Q: What does r²SCAN-L give for InGa2AlAs4 in Amm2 (uniaxial [100] strain of -2%)?
A: The cell volume per atom is 24.1 A^3/atom.

Q: What does PBEsol give for CsAgCl2 in P4/nmm?
A: The cell volume per atom is 30.0 A^3/atom.
Experiment gives CsAgCl2 (Cmcm) a volume of 29.84 Å³/atom (diffraction).

Task: estimate the PET-MAD-S 1.6 (machine-learned potential) result for In2Ga4AlP7 in Imm2 (uniaxial [100] strain of -1%).
Answer: cell volume per atom 21.6 A^3/atom

Task: estimate the r2SCAN result for LuRu2GeSi in Fmm2.
Answer: cell volume per atom 16.6 A^3/atom

Q: What does MACE-MPA-0 (machine-learned potential) give for Lu2MnCo2 in Immm?
A: The cell volume per atom is 17.1 A^3/atom.

Task: estimate the SCAN result for InAlMo2O8 in P-3m1.
Answer: cell volume per atom 15.9 A^3/atom

Task: estimate the HSE06 result for K2GaH5 in P4/mmm.
Answer: cell volume per atom 15.6 A^3/atom

Task: estimate the r2SCAN result for Nb2AuC in P63/mmc.
Answer: cell volume per atom 15.0 A^3/atom

Task: estimate the SevenNet-0 (machine-learned potential) result for MgGa2Se4 in Cmcm.
Answer: cell volume per atom 21.4 A^3/atom

Task: estimate the PBEsol result for Mg2SiGeSb4 in I-4.
Answer: cell volume per atom 30.5 A^3/atom

Task: estimate the r2SCAN result for RbLiZnF6 in P312.
Answer: cell volume per atom 15.4 A^3/atom

Q: What does mBEEF give for ε-tetramanganese nitride (at 3 GPa)?
A: The cell volume per atom is 12.3 A^3/atom.
In experiments on Mn4N (Pm-3m) at ambient pressure, the volume is 11.57 Å³/atom (diffraction).

Q: What does r2SCAN give for Ra2Zn4AsP3 in Amm2?
A: The cell volume per atom is 22.6 A^3/atom.

Task: estimate the r2SCAN result for ordered LaAs0.5Sb0.5 in R-3m.
Answer: cell volume per atom 32.5 A^3/atom

Q: What does r2SCAN give for ScNi2Pb in Fm-3m?
A: The cell volume per atom is 15.7 A^3/atom.

Task: estimate the LDA result for tin(II) bromide (SnBr2) in C2/m.
Answer: cell volume per atom 29.2 A^3/atom

Q: What does r2SCAN give for In4N3As in P3m1?
A: The cell volume per atom is 18.3 A^3/atom.

Q: What does r²SCAN+D4 give for Ga4Al2P3As3 in P-4m2?
A: The cell volume per atom is 21.3 A^3/atom.

Q: What does PBEsol give for Ti2VC in P63/mmc?
A: The cell volume per atom is 12.9 A^3/atom.

Q: What does HSE12s give for Cd2SnSiAs4 in I-42m (uniaxial [100] strain of +1.2%)?
A: The cell volume per atom is 26.1 A^3/atom.

Task: estimate the optB88-vdW result for LuInGa2N4 in I-4.
Answer: cell volume per atom 14.1 A^3/atom

Q: What does rigid-ion Morse (force field) give for Sc2ZnO4 in R3m (at 4 GPa)?
A: The cell volume per atom is 12.1 A^3/atom.

Task: estimate the MS0 result for Hf3TaC2N2 in P4/mmm.
Answer: cell volume per atom 11.5 A^3/atom

Q: What does HISS+SOC give for Au2SiSb in R3m?
A: The cell volume per atom is 20.4 A^3/atom.